Calculated properties

Q: What does r2SCAN+U+rVV10 give for Cl6 Tl2 W1 (P4/mnc)?
A: The maximum local magnetic moment is 1.24 μ_B, the spontaneous magnetization is 0.00 T and the FM stabilisation energy against the most favourable competing order is -6 meV per magnetic atom.

Task: estimate the PBE0 result for GdScWO6 (P321).
Answer: maximum local magnetic moment 6.86 μ_B, spontaneous magnetization 0.71 T and FM stabilisation energy against the most favourable competing order 0.0 meV per magnetic atom

Q: What does DFT (r2SCAN) give for C2 Eu1 Fe1 (Amm2)?
A: The maximum local magnetic moment is 6.65 μ_B, the spontaneous magnetization is 1.07 T, the abs(P(E_F)) is 71 % and the FM stabilisation energy against the most favourable competing order is -132.4 meV per magnetic atom.

Task: estimate the r2SCAN+rVV10 result for CrV2I6 (C2/m) (remark: the magnetic order is undecided).
Answer: maximum local magnetic moment 3.69 μ_B, spontaneous magnetization 0.00 T and FM stabilisation energy against the most favourable competing order -1 meV per magnetic atom

Task: estimate the DFT (r2SCAN) result for WTc3N4Cl8 (C2) (remark: the magnetic order is undecided).
Answer: maximum local magnetic moment 0.32 μ_B, spontaneous magnetization 0.03 T and FM stabilisation energy against the most favourable competing order 0.0 meV per magnetic atom

Q: What does DFT-PBE give for Mn2 O12 Y5 (C2/m)?
A: The maximum local magnetic moment is 2.13 μ_B, the spontaneous magnetization is 0.24 T, the abs(P(E_F)) is 100 % and the FM stabilisation energy against the most favourable competing order is 2 meV per magnetic atom.

Task: estimate the DFT (r2SCAN) result for Ni1 O2 Pt1 (P6₃/mmc).
Answer: maximum local magnetic moment 1.13 μ_B, spontaneous magnetization 0.30 T, abs(P(E_F)) 82 % and FM stabilisation energy against the most favourable competing order 20.3 meV per magnetic atom

Task: estimate the r2SCAN+U result for CoFe2RuO6 (R3).
Answer: maximum local magnetic moment 3.88 μ_B, spontaneous magnetization 0.57 T, abs(P(E_F)) 100 % and FM stabilisation energy against the most favourable competing order -55.7 meV per magnetic atom

Q: What does r2SCAN+rVV10 give for K1 Mn4 P3 (P4/mmm)?
A: The maximum local magnetic moment is 3.70 μ_B, the spontaneous magnetization is 0.00 T and the FM stabilisation energy against the most favourable competing order is -254 meV per magnetic atom.

Q: What does r2SCAN+U+rVV10 give for Ca4FeO5 (R-3m)?
A: The maximum local magnetic moment is 3.53 μ_B, the spontaneous magnetization is 0.00 T and the FM stabilisation energy against the most favourable competing order is -13 meV per magnetic atom.

Q: What does DFT (r2SCAN) give for Bi1 Ni1 Se1 (P2₁3) (remark: the magnetic order is undecided)?
A: The maximum local magnetic moment is 0.14 μ_B, the spontaneous magnetization is 0.02 T, the abs(P(E_F)) is 32 % and the FM stabilisation energy against the most favourable competing order is 0.0 meV per magnetic atom.

Task: estimate the r2SCAN+U result for LiFe(O2)2 (P42/n).
Answer: maximum local magnetic moment 3.63 μ_B, spontaneous magnetization 0.00 T and FM stabilisation energy against the most favourable competing order -94 meV per magnetic atom

Q: What does DFT (r2SCAN) give for sodium ferrate (Cmcm)?
A: The maximum local magnetic moment is 1.26 μ_B, the spontaneous magnetization is 0.00 T and the FM stabilisation energy against the most favourable competing order is -7 meV per magnetic atom.

Task: estimate the r2SCAN+U result for F4 Fe1 Mn1 (P2/m).
Answer: maximum local magnetic moment 4.22 μ_B, spontaneous magnetization 0.77 T and FM stabilisation energy against the most favourable competing order -10.6 meV per magnetic atom

Q: What does DFT (r2SCAN) give for Ga1 Sc6 Zn1 (P-6m2)?
A: The maximum local magnetic moment is 0.33 μ_B, the spontaneous magnetization is 0.18 T, the abs(P(E_F)) is 71 % and the FM stabilisation energy against the most favourable competing order is 37 meV per magnetic atom.

Q: What does DFT (r2SCAN) give for Co1 Pd1 (R-3m)?
A: The maximum local magnetic moment is 2.15 μ_B, the spontaneous magnetization is 1.00 T, the abs(P(E_F)) is 76 % and the FM stabilisation energy against the most favourable competing order is 97 meV per magnetic atom.
In experiments on Co1 Pd1 (alloy, Fm-3m), the saturation moment per atom is 1.165 μB (magnetic induction). In experiments on Co1 Pd1 (phase not stated), the ordered moment is 2 μB (for Co, neutron diffraction).

Q: What does r2SCAN+U give for B1 Mn1 O3 (C2/c)?
A: The maximum local magnetic moment is 3.42 μ_B, the spontaneous magnetization is 1.02 T and the FM stabilisation energy against the most favourable competing order is 8.8 meV per magnetic atom.

Task: estimate the r2SCAN+U result for Br2 Co1 I4 Zr1 (C2/m).
Answer: maximum local magnetic moment 2.58 μ_B, spontaneous magnetization 0.00 T and FM stabilisation energy against the most favourable competing order -5 meV per magnetic atom

Q: What does DFT-PBE give for beta-manganese sulfide?
A: The maximum local magnetic moment is 3.83 μ_B, the spontaneous magnetization is 0.00 T and the FM stabilisation energy against the most favourable competing order is -331 meV per magnetic atom.
As measured, MnS (F-43m) has an ordered moment of 5 μB (β, zinc blende, for Mn).

Task: estimate the r2SCAN+U+rVV10 result for manganese(II) iodide (P4₂/nmc).
Answer: maximum local magnetic moment 4.50 μ_B, spontaneous magnetization 0.00 T and FM stabilisation energy against the most favourable competing order -33 meV per magnetic atom
Experiment gives MnI2 (CdI2 type, P-3m1) an ordered moment of 4.6 μB (for Mn, helimagnetic phase).

Task: estimate the DFT (r2SCAN) result for Al2 Co2 Fe1 Ti1 (Imm2) (remark: the magnetic order is undecided).
Answer: maximum local magnetic moment 0.43 μ_B, spontaneous magnetization 0.01 T, abs(P(E_F)) 36 % and FM stabilisation energy against the most favourable competing order -0.2 meV per magnetic atom

Q: What does r2SCAN+U give for manganese tungstate (C2)?
A: The maximum local magnetic moment is 4.13 μ_B, the spontaneous magnetization is 0.00 T and the FM stabilisation energy against the most favourable competing order is -2 meV per magnetic atom.
In experiments on MnWO4 (P2/c), the ordered moment is 4.6 μB (for Mn, at a low temperature, by neutron powder diffraction, on a polycrystal).

Task: estimate the DFT (r2SCAN) result for Na2 O6 Os1 Ta1 (P2₁/c).
Answer: maximum local magnetic moment 1.07 μ_B, spontaneous magnetization 0.00 T and FM stabilisation energy against the most favourable competing order -267 meV per magnetic atom

Task: estimate the r2SCAN+U result for Bi1 Fe1 O6 Sr2 (C2/m).
Answer: maximum local magnetic moment 3.95 μ_B, spontaneous magnetization 0.00 T and FM stabilisation energy against the most favourable competing order -87 meV per magnetic atom

Task: estimate the r2SCAN+U result for CoO (P42/mmc).
Answer: maximum local magnetic moment 2.55 μ_B, spontaneous magnetization 0.00 T and FM stabilisation energy against the most favourable competing order -69.9 meV per magnetic atom
As measured, CoO (Fm-3m) has an ordered moment of 3.8 μB (for Co, bulk).

Task: estimate the r2SCAN+U+rVV10 result for Cl4 Cs1 Mn1 (P4/mbm).
Answer: maximum local magnetic moment 3.81 μ_B, spontaneous magnetization 0.00 T and FM stabilisation energy against the most favourable competing order -4 meV per magnetic atom

Q: What does r2SCAN+U give for Co2 Cs3 O5 (C2/m)?
A: The maximum local magnetic moment is 2.76 μ_B, the spontaneous magnetization is 0.00 T and the FM stabilisation energy against the most favourable competing order is -126 meV per magnetic atom.

Q: What does DFT (r2SCAN) give for EuFe2As2 (I4/mmm)?
A: The maximum local magnetic moment is 6.83 μ_B, the spontaneous magnetization is 0.00 T, the abs(P(E_F)) is 0.0 % and the FM stabilisation energy against the most favourable competing order is -59.4 meV per magnetic atom.
Measurements on it find an ordered moment of 6.8 μB (for Eu, in the orthorhombic phase that it takes on cooling). Measurements on EuFe2As2 (Fmmm) find a saturation moment per atom of 1.4 μB (in a saturating field, along c, 2 K, SQUID magnetometry).

Q: What does r2SCAN+U give for iron oxyhydroxide (Pca2₁)?
A: The maximum local magnetic moment is 3.91 μ_B, the spontaneous magnetization is 0.00 T and the FM stabilisation energy against the most favourable competing order is -199 meV per magnetic atom.
Experimentally, FeO(OH) (Pnma) has an ordered moment of 3.8 μB (powder, for Fe, quoted from Bocquet and Kennedy). Experimentally, FeO(OH) (α, goethite, Pnma) has a saturation magnetisation of 0.0025 T (298 K, approximate, weak ferromagnetism of antiferromagnet).

Q: What does r2SCAN+U give for F6 Ga1 Mn1 (P2/m) (remark: the magnetic order is undecided)?
A: The maximum local magnetic moment is 3.30 μ_B, the spontaneous magnetization is 0.44 T and the FM stabilisation energy against the most favourable competing order is 0.9 meV per magnetic atom.

Q: What does DFT (r2SCAN) give for Ba3Rh2O7 (I4/mmm) (remark: the magnetic order is undecided)?
A: The maximum local magnetic moment is 0.56 μ_B, the spontaneous magnetization is 0.00 T, the abs(P(E_F)) is 0.0 % and the FM stabilisation energy against the most favourable competing order is -3 meV per magnetic atom.

Task: estimate the r2SCAN+U result for F20 Fe5 Li9 (C2) (remark: the magnetic order is undecided).
Answer: maximum local magnetic moment 4.04 μ_B, spontaneous magnetization 0.34 T and FM stabilisation energy against the most favourable competing order 0.0 meV per magnetic atom